Compound, Symmetry, System, Theory, Remark, Result, experiment
β-Ti3Au, Pm-3n, +2% biaxial strain in the (001) plane, PBEsol, -, density of states N(E) averaged over approximately EF ± 0.2 eV 1.000 states/eV per atom; E(ε) − E(0) 11.06 meV atom⁻¹; ⟨σ∥⟩ (tension positive) 5.652 GPa, -
TeMoO6, #123, P = 2.5 GPa, PBE, -, density of states N(E) averaged over approximately EF ± 0.2 eV 0.124 states/eV per atom, -
HgI, #216, -, rev-vdW-DF2, -, density of states N(E) averaged over approximately EF ± 0.2 eV 0.829 states/eV per atom; mean magnitude of the group velocity on the Fermi surface 3.594 10⁵ m/s; E − E(I4/mmm) 330.3 meV atom⁻¹, -
SnSeTe, #156, in the PtSeTe lattice, LDA, -, density of states N(E) averaged over approximately EF ± 0.2 eV 0.367 states/eV per atom; mean magnitude of the group velocity on the Fermi surface 10.09 10⁵ m/s, -
anti-NiAs-type NbN, -, -, RPBE, -, density of states N(E) averaged over approximately EF ± 0.2 eV 0.333 states/eV per atom; mean magnitude of the group velocity on the Fermi surface 4.111 10⁵ m/s; energy per atom referenced to the WC-type structure 159.1 meV atom⁻¹, -
Nb2CSi, #59, P = 3 GPa, AM05, -, density of states N(E) averaged over approximately EF ± 0.2 eV 0.612 states/eV per atom, -
Bi2Cu3Ag3, #25, -, PBEsol, -, density of states N(E) averaged over approximately EF ± 0.2 eV 0.389 states/eV per atom, -
Ni2LaCaS6, #225, -, LDA, -, density of states N(E) averaged over approximately EF ± 0.2 eV 0.650 states/eV per atom, -
K, #229, -, LDA, -, density of states N(E) averaged over approximately EF ± 0.2 eV 0.728 states/eV per atom; mean magnitude of the group velocity on the Fermi surface 8.272 10⁵ m/s; G_Hill 1.39 GPa; VRH Young's modulus 3.75 GPa; single-crystal elastic constant C11 4.72 GPa; single-crystal elastic constant C12 3.98 GPa, "shear modulus = 1.3 GPa (bcc), Young's modulus = 3.4 GPa, C11 = 3.71 GPa (bcc, single crystal, 295 K, adiabatic), C12 = 3.18 GPa (bcc, single crystal)"
SiGe2C, #115, -, GFN1-xTB (tight binding), -, density of states N(E) averaged over approximately EF ± 0.2 eV 0.092 states/eV per atom, -
alpha-Ti, -, -, PBEsol, -, density of states N(E) averaged over approximately EF ± 0.2 eV 1.099 states/eV per atom; ħω_p (directional average) 3.802 eV; basal-plane Drude plasma energy ħω_p 3.778 eV; free-carrier plasma energy in the c direction 3.850 eV; directionally averaged resistivity–mean free path product 11.75 10⁻¹⁶ Ω m²; (ρλ)_ab 12.68 10⁻¹⁶ Ω m², plasma energy = 2.52 eV (Drude fit by eye to infrared optical constants)
TaB2, #191, in the VB2 lattice, rSCAN, -, density of states N(E) averaged over approximately EF ± 0.2 eV 0.223 states/eV per atom; mean magnitude of the group velocity on the Fermi surface 11.64 10⁵ m/s, -
GeInSbSe4, #119, in the GeBiSbSe4 lattice, PW91, doubtful, density of states N(E) averaged over approximately EF ± 0.2 eV 0.265 states/eV per atom, -
Co3Ta3Ge2Si, #174, -, r2SCAN, -, density of states N(E) averaged over approximately EF ± 0.2 eV 0.640 states/eV per atom, -
CSi7, #38, (100) plane strained biaxially by +2.4%, LDA, -, density of states N(E) averaged over approximately EF ± 0.2 eV 0.097 states/eV per atom; E(ε) − E(0) 14.70 meV atom⁻¹; ⟨σ∥⟩ (tension positive) 5.620 GPa, -
ordered ReS0.5Se1.5, #156, in the W2SSe3 lattice, LDA, -, density of states N(E) averaged over approximately EF ± 0.2 eV 0.836 states/eV per atom, -